formula & space group & case & functional & remark & result & experimental value \\
\hline
Mn4 Nb1 V3 & Pmmm, No. 47 & - & r2SCAN meta-GGA & may be wrong, to judge by measurements & Curie point 2500 K; T$_{MF}$ 3440 K; asymptotic Curie temperature -5590 K; spin-wave bandwidth 907 meV; quadratic spin-wave dispersion coefficient 8180 meV Å²; exchange stiffness 52 pJ/m & - \\
PtAuSb & C2/m & - & r2SCAN meta-GGA & - & electric field gradient (EFG) V$_{zz}$ at platinum nuclei -6.25 ×10²¹ V/m²; platinum electric field gradient (EFG) asymmetry parameter 0.95; electric field gradient (EFG) V$_{zz}$ at gold nuclei -10.5 ×10²¹ V/m²; gold electric field gradient (EFG) asymmetry parameter 0.74; Au quadrupolar coupling magnitude 140 MHz; max. NQR freq. (Au) 75.8 MHz & - \\
Cu3 Ni1 S4 & I-42m, No. 121 & - & r2SCAN meta-GGA & - & asymptotic Curie temperature 97 K & - \\
Co1 Ho6 Te2 & P-62m, No. 189 & - & r²SCAN+rVV10 & - & distance to the convex hull 11 meV/atom & - \\
Cr(SO4)F & C2/c & - & r²SCAN+U & - & S$_{vib}$(50 K) 5.6 J/(mol K) & - \\
LiTa3O8 & C2/c & W on Ta's site, site 8f at 0.24 0.09 0.75 & r²SCAN with HSE06 band edges & - & E(0/+1) - E$_{VBM}$ 4.17 eV; donor ionization energy (0/+1) 0.77 eV; acceptor ionization energy (-1/0) 4.38 eV; E$_{CBM}$ - E(-1/0) 0.56 eV; E(-2/-1) - E$_{VBM}$ 4.53 eV; E$_{CBM}$ - E(-2/-1) 0.41 eV & - \\
Cr1 V5 & Cmmm, No. 65 & - & r²SCAN+SOC & - & magnetocrystalline anisotropy energy per unit volume 0.0088 MJ/m³; magnetic anisotropy energy (MAE) 0.0011 meV per magnetic atom & - \\
SrPdWO6 & P312 & - & r2SCAN meta-GGA & - & square root of the per-axis mean-square displacement (MSD) of Sr at 0 K 0.042 Å; square root of the per-axis mean-square displacement (MSD) of Pd at 0 K 0.032 Å; square root of the per-axis mean-square displacement (MSD) of W at 0 K 0.030 Å; square root of the per-axis mean-square displacement (MSD) of O at 0 K 0.057 Å & - \\
Ni2PdPt3 & P4/mmm & - & r²SCAN+SOC & - & magnetocrystalline anisotropy energy per unit volume 0.45 MJ/m³; magnetic anisotropy energy (MAE) 0.11 meV per magnetic atom & - \\
FeAs2 & Pnnm & - & HSE06+SOC & - & intrinsic Seebeck coefficient along the a axis at 600 K 290 μV K⁻¹; intrinsic Seebeck coefficient along the a axis at 900 K 115 μV K⁻¹; undoped b-axis Seebeck coefficient at 600 K 1008 μV K⁻¹; intrinsic S$_{cc}$(600 K) -132 μV K⁻¹; intrinsic S$_{cc}$(900 K) -114 μV K⁻¹ & - \\
spinel ZnCr$_2$Se$_4$ & - & neutral missing chromium atom (v$_{Cr}$), Cr-rich regime & r2SCAN meta-GGA & ends as Zn on Cr's site, 4.4 Å from a vacancy of Zn & formation energy 4.11 eV & - \\
V3MoCr2 & P4/mmm & - & r2SCAN meta-GGA & - & minimum spin-wave velocity 75 km/s & - \\
N1 Rh1 Y3 & Cmcm, No. 63 & - & r2SCAN meta-GGA & - & atomic volume 20.4 Å³ per atom & - \\
Mg1 Y4 Zn1 & P4/mmm, No. 123 & - & r2SCAN meta-GGA & - & electric field gradient (EFG) V$_{zz}$ at magnesium nuclei -0.25 ×10²¹ V/m²; Mg quadrupolar coupling magnitude 1.21 MHz; max. NQR freq. (Mg) 0.363 MHz; electric field gradient (EFG) V$_{zz}$ at zinc nuclei -1.08 ×10²¹ V/m²; Zn quadrupolar coupling magnitude 3.18 MHz; max. NQR freq. (Zn) 0.954 MHz & - \\
bytízite (Cu$_3$SbSe$_3$) & - & at the r²SCAN equilibrium geometry & G0W0 from PBE & - & calculated band gap 1.29 eV & band gap = 0.95 eV (powder, 295 K, optical absorption edge) \\
Co3 Pd5 & Cmmm, No. 65 & - & r²SCAN+SOC & - & magnetocrystalline anisotropy energy per unit volume 0.92 MJ/m³; magnetic anisotropy energy (MAE) 0.21 meV per magnetic atom; anisotropy field B$_a$ 2.8 T; magnetic hardness parameter √(K/(μ₀M_s²)) 1.30; theoretical maximum energy product 137 kJ/m³ & - \\
pseudowollastonite-type barium germanate & C2/c, No. 15 & lanthanum substitutional on barium (La$_{Ba}$), 8f site at (0.09, 0.24, 0.5), most favorable growth conditions for the defect & r²SCAN with HSE06 band edges & - & E$_f$(q = +1, E$_F$ = E$_{VBM}$) -3.07 eV; E$_f$(q = -1, E$_F$ = E$_{VBM}$) 6.08 eV & - \\
Au1 Mg5 Zn2 & I4/mcm, No. 140 & 197Au Mössbauer resonance & r2SCAN meta-GGA & - & quadrupole splitting (QS) at the Au site 0.96 mm/s; electric field gradient (EFG) V$_{zz}$ at gold nuclei 9.06 ×10²¹ V/m²; gold electric field gradient (EFG) asymmetry parameter 0.00 & - \\
Pd5Cu5Au2 & C2/m & - & r2SCAN meta-GGA & - & electric field gradient (EFG) V$_{zz}$ at gold nuclei -6.90 ×10²¹ V/m²; gold electric field gradient (EFG) asymmetry parameter 0.91; Au quadrupolar coupling magnitude 91.3 MHz; max. NQR freq. (Au) 51.6 MHz & - \\
ZnAl2Se4 & I-4 & interstitial Al & r²SCAN with HSE06 band edges & - & zero-phonon line energy E$_{ZPL}$ for capture of an electron by the defect with charge +2 1.71 eV; E$_{rel}$ (e⁻ capture at q = +2) 0.93 eV; average vibrational quantum for electron capture by a centre of charge +2 23 meV; lower bound to the Huang-Rhys S factor for electron capture at a centre in charge state +2 40.9; classical activation energy for non-radiative electron capture by a centre of charge +2 0.16 eV; PL peak position for radiative electron capture by the +2 charge state 0.77 eV & - \\
Gd1 Sb1 Zr1 & I4/mmm, No. 139 & - & DFT (PBEsol) & - & electrical resistivity at 300 K 45.0 μΩ·cm & - \\
NaV3Br8 & R-3m & - & r2SCAN meta-GGA & - & T$_{MF}$ 129 K; asymptotic Curie temperature 129 K; spin-wave bandwidth 37 meV; quadratic spin-wave dispersion coefficient 80 meV Å²; exchange stiffness 0.81 pJ/m & - \\
Mg3IrZn2 & P2/m & - & r2SCAN meta-GGA & - & elastic constant C$_{15}$ -0.7 GPa & - \\
Al1 Au1 Zr2 & P4/mmm, No. 123 & 197Au Mössbauer resonance & r2SCAN meta-GGA & - & quadrupole splitting (QS) at the Au site -1.46 mm/s; electric field gradient (EFG) V$_{zz}$ at gold nuclei -13.7 ×10²¹ V/m²; gold electric field gradient (EFG) asymmetry parameter 0.00 & - \\